PBE+U run on titanium vanadium oxide (TiVO₄) [Pmn2₁, #31] finished: max. atomic spin moment ms = 0.943 Bohr magnetons
DFT-PBEsol run on Ni₃TeO₆ [R3, #146] (remark: not the ground state) finished: max. atomic spin moment ms = 1.558 Bohr magnetons; vs observed: ordered moment = 2.03 μB (for Ni, neutron powder diffraction)
DFT-PBE run on HgSO4, Al substituting for Hg in a sheet, 1 in 4 (remark: doubtful) finished: max. atomic spin moment ms = 0.464 Bohr magnetons
DFT-PBEsol run on Ba4GeBr4 [P-43m], S substituting for Br (site 2 of 2), 25% S (remark: doubtful) finished: max. atomic spin moment ms = 0.427 Bohr magnetons
DFT-r2SCAN run on sodium copper tungsten oxide (Na₂CuW₂O₈) [P-1, #2] finished: max. atomic spin moment ms = 0.673 Bohr magnetons
DFT (LDA) run on MgFeF4 [Cmmm], (100) surface, 13.3 Å film finished: max. atomic spin moment ms = 3.396 Bohr magnetons
DFT-PBEsol run on In₂GaP₂Sb [P3m1, #156], V_In⁰ (next to 1 P and 3 Sb), cell size N_atoms = 24 finished: max. atomic spin moment ms = 0.082 Bohr magnetons
vdW-DF-cx+U run on ilmenite NiTiO₃ [R-3, #148] (remark: not the ground state) finished: max. atomic spin moment ms = 1.737 Bohr magnetons; vs observed: ordered moment = 2.3 μB (for Ni, neutron diffraction)